{"formula": "CoZn2Zr3", "sg": "P4/mmm", "case": "ISPIN = 1", "xc": "r²SCAN", "E_form [eV per atom]": -0.24}
{"formula": "KAlSiO4", "sg": "I-4", "xc": "r²SCAN", "E_form [eV per atom]": -3.00, "experiment": "K2Al2Si2O8 (phase not stated): formation enthalpy -4217.1 kJ/mol, or -3.122 eV/atom (298 K)"}
{"formula": "CaCrCsF6", "sg": "Imma", "xc": "r2SCAN+U", "E_form [eV per atom]": -3.48}
{"formula": "CrCsLiO4", "sg": "F-43m", "xc": "r2SCAN+rVV10", "E_form [eV per atom]": -2.14}
{"formula": "BiBrS", "sg": "Pnma", "xc": "PBE", "E_form [eV per atom]": -0.55, "experiment": "formation enthalpy -168 kJ/mol (give or take 0.02, at 298 K, from decomposition pressures)"}
{"formula": "RhSeI", "sg": "P3m1", "xc": "rev-vdW-DF2", "E_form [eV per atom]": -0.29}
{"formula": "Cl2I3P", "sg": "Pmmn", "xc": "r2SCAN+D4", "E_form [eV per atom]": -0.40}
{"formula": "La2Rh3Ir2B4", "sg": "Fmmm", "xc": "r²SCAN", "E_form [eV per atom]": -0.80}
{"formula": "AgF5Fe2O", "sg": "Amm2", "xc": "r2SCAN+U", "E_form [eV per atom]": -2.12}
{"formula": "Fe3Ir", "sg": "P63/mmc", "xc": "PBE", "E_form [eV per atom]": -0.04}
{"formula": "F4Hf3O4", "sg": "Cmmm", "xc": "PBE0", "E_form [eV per atom]": -3.78}
{"formula": "Na2Bi2Sc3F17", "sg": "P-1", "xc": "r2SCAN+rVV10", "E_form [eV per atom]": -3.49}
{"formula": "F11NaPdZr2", "sg": "C2/m", "xc": "r²SCAN", "E_form [eV per atom]": -3.39}
{"formula": "Mn2O5Y2", "sg": "C2/m", "xc": "r2SCAN+U", "E_form [eV per atom]": -2.98}
{"formula": "AlCuZr", "sg": "Imma", "xc": "r²SCAN", "E_form [eV per atom]": -0.46}
{"formula": "NiO2Pd", "sg": "R-3m", "xc": "r²SCAN", "E_form [eV per atom]": -0.90}
{"formula": "CFNSi2", "sg": "Pca21", "xc": "r2SCAN+rVV10", "E_form [eV per atom]": -1.39}
{"formula": "SrLaCuGaO5", "sg": "Cm", "xc": "r²SCAN", "E_form [eV per atom]": -2.50}
{"formula": "Ba2PtTe2", "sg": "Ibam", "xc": "PBE", "E_form [eV per atom]": -1.22}
{"formula": "GeLaZn", "sg": "P63/mmc", "xc": "r²SCAN", "E_form [eV per atom]": -0.79}
{"formula": "AlFe2V", "sg": "I4/mmm", "case": "ISPIN = 1", "xc": "r²SCAN", "E_form [eV per atom]": -0.20}
{"formula": "OSn3Zr5", "sg": "P63/mcm", "xc": "r²SCAN", "E_form [eV per atom]": -1.14}
{"formula": "F6MgSn2", "sg": "C2", "xc": "r2SCAN+rVV10", "E_form [eV per atom]": -2.86}
{"formula": "Hg2I6Pb", "sg": "C2/m", "xc": "r2SCAN+rVV10", "E_form [eV per atom]": -0.43}